DFT results

Formula, Symmetry, System, Functional, Remark, Result, measured
MnFe5CoGe, P2/m, "P2/m-ordered, unlike-pair fraction 32%", PBEsol, -, bulk modulus 200 GPa, -
CdSn4Se5, I4/mmm, -, optPBE-vdW, -, density of states within about 0.2 eV of the Fermi level 0.064 states/eV per atom, -
Ti3Mo3CN2, P31m, -, PET-OMat-S (machine-learned potential), -, shear modulus (Hill average) 97.19 GPa; Young's modulus (Hill average) 253.6 GPa; elastic constant C11 401.8 GPa; elastic constant C12 108.9 GPa; elastic constant C13 137.3 GPa; elastic constant C33 375.7 GPa, -
Hf2Nb2WC5, R3m, -, HSE06, -, volume 11 Å³/atom, -
Nb3Mo2Al, P4/mmm, -, r2SCAN, -, density of states within about 0.2 eV of the Fermi level 0.545 states/eV per atom; shear modulus (Hill average) 76.39 GPa; Young's modulus (Hill average) 202.3 GPa; elastic constant C11 331.4 GPa; elastic constant C12 125.2 GPa; elastic constant C13 132.2 GPa, -
C14 Laves phase TaCo2, -, -, PET-OMat-S (machine-learned potential), -, volume 13 Å³/atom, TaCo2 (Fd-3m): volume 12.59 Å³/atom (diffraction)
MoSe2, C2/m, "(100) in-plane biaxial strain of +2.25%, no out-of-plane cell relaxation", rVV10, -, "energy relative to the unstrained cell 12.94 meV/atom; mean in-plane stress, positive in tension 4.089 GPa", -
Fe5Al, C2/m, no spin, LDA, doubtful: it includes the strain energy of another functional's geometry, energy relative to the ferromagnetic start 5.09 meV per Fe atom, -
Cu2HgSnSe4, Amm2, -, r2SCAN, -, density 6.354 g/cm³; mean distance to the nearest neighbour 2.453 Å, "Cu2HgSnSe4 (tetragonal, I-42m): density 6.47 g/cm³ (experimental density)"
AuCu2AsSe4, P-42m, -, r2SCAN, -, density of states within about 0.2 eV of the Fermi level 0.682 states/eV per atom, -
Y2Pd3ZnSi4, P-4m2, -, PET-OMAD-S (machine-learned potential), -, energy of formation -0.9 eV/atom, -
FeB, P-6m2, uniaxial strain ∥ [1-100]: +0.75%, r2SCAN, -, mean transverse strain -0.181 %, -
HfAg5, P4/mmm, -, r2SCAN, -, density 11.07 g/cm³; mean distance to the nearest neighbour 2.902 Å; lattice constant a 2.978 Å; lattice constant c 12.15 Å; mean distance from the Hf site to its 12 nearest neighbours 2.984 Å, -
Ga3Al3P4As2, P3m1, -, HSE06, -, volume 21 Å³/atom, -
Ag2ClI, P3m1, +1% uniaxial strain along [11-20], GFN1-xTB (tight binding), -, "energy relative to the unstrained cell 0.236 meV/atom; uniaxial stress, positive in tension 0.237 GPa", -
Lu8AsPS4, Amm2, same cell size and shape as Sc8AsPS4, PBEsol, -, density of states within about 0.4 eV of the Fermi level 0.451 states/eV per atom, -
HfNbSe4, P-3m1, -, HSE06, -, calculated band gap 0.0 eV, -
YLaAl4, F-43m, -, AM05, -, energy of formation -0.5 eV/atom, -
BaAg2ZnSn, Imm2, -, PBEsol, -, bulk modulus 57 GPa, -
PdRu5Ge3, Amm2, -, r2SCAN, -, density of states within about 0.2 eV of the Fermi level 0.833 states/eV per atom, -
BaSnZrTiO6, P4mm, under biaxial strain of -0.75% in the (001) plane, r2SCAN, -, lattice constant a 3.951 Å; lattice constant c 8.978 Å; density 5.817 g/cm³; mean distance to the nearest neighbour 2.073 Å; shortest distance from Ti to its first shell of neighbours 1.771 Å; longest distance from Ti to its first shell of neighbours 2.192 Å, -
Sr3Al3Si2VO14, P321, -, r2SCAN, -, energy of formation -3.2 eV/atom, -
Pd5PbGe, P4/mmm, -, HSEsol, -, calculated band gap 0.0 eV, -
CdIrNiGa, F-43m, -, HSE06, -, calculated band gap 0.0 eV, -